Calculated properties

[PBEsol] Na2InGaSe4 (I-4, no. 82), at 0.5 GPa (remark: without LO-TO splitting): maximum zone-center phonon frequency (no LO-TO splitting) = 253 cm^-1
[PET-OMat-S (machine-learned potential)] HfNb2RuN4 (P3m1, no. 156) (remark: without LO-TO splitting): maximum zone-center phonon frequency (no LO-TO splitting) = 619 cm^-1
[r2SCAN] MgRh5 (R32, no. 155), +2.4% biaxial strain in the (0001) plane, other dimensions held (remark: without LO-TO splitting): maximum zone-center phonon frequency (no LO-TO splitting) = 310 cm^-1
[PBEsol0] BaLaCuSe3 (Cmcm, no. 63) (remark: without LO-TO splitting): maximum zone-center phonon frequency (no LO-TO splitting) = 192 cm^-1
[r2SCAN] SrRhGa (P4/nmm, no. 129), +1.5% biaxial strain in the (001) plane, other dimensions held (remark: without LO-TO splitting): maximum zone-center phonon frequency (no LO-TO splitting) = 217 cm^-1
[MACE-MPA-0+D3(BJ) (machine-learned potential)] SrOBr (C2/m) (remark: without LO-TO splitting): maximum zone-center phonon frequency (no LO-TO splitting) = 954 cm^-1
[MACE-MPA-0 (machine-learned potential)] Sr2Li2CoO2S2 (I4/mmm, no. 139), +0.75% uniaxial strain along [001] (remark: doubtful: it relaxed to a cell whose proportions differ from the given one's by over 8%; without LO-TO splitting): maximum zone-center phonon frequency (no LO-TO splitting) = 486 cm^-1
[PBEsol] chalcopyrite CuGaTe2, +3% uniaxial strain along [100] (remark: without LO-TO splitting): maximum zone-center phonon frequency (no LO-TO splitting) = 203 cm^-1
[rigid-ion Morse (force field)] TiGeO4 (I-4m2, no. 119), -3.6% biaxial strain in the (110) plane, other dimensions held (remark: without LO-TO splitting): maximum zone-center phonon frequency (no LO-TO splitting) = 917 cm^-1
[PBEsol] Rb2Li2SSe (P4mm) (remark: without LO-TO splitting): maximum zone-center phonon frequency (no LO-TO splitting) = 376 cm^-1
[HSE06] GeAs2 (Pa-3) (remark: without LO-TO splitting): maximum zone-center phonon frequency (no LO-TO splitting) = 263 cm^-1
[PBEsol] emplectite CuBiS2, at 1.5 GPa (remark: without LO-TO splitting): maximum zone-center phonon frequency (no LO-TO splitting) = 337 cm^-1
[PBEsol] Ag2CuAsS4 (I-4, no. 82) (remark: without LO-TO splitting): maximum zone-center phonon frequency (no LO-TO splitting) = 340 cm^-1
[HSE06] Hf2Ta2Al3 (P6/mmm, no. 191) (remark: without LO-TO splitting): maximum zone-center phonon frequency (no LO-TO splitting) = 484 cm^-1
[PET-OMat-S (machine-learned potential)] Ba2LaTaO6 (Fm-3m) (remark: without LO-TO splitting): maximum zone-center phonon frequency (no LO-TO splitting) = 789 cm^-1
[LDA] 1T-PtS2 (P-3m1), -1.5% biaxial strain in the (10-10) plane (remark: without LO-TO splitting): maximum zone-center phonon frequency (no LO-TO splitting) = 347 cm^-1; vs measured: PtS2 (P-3m1): highest zone-centre phonon 343 cm⁻¹ (film, Raman)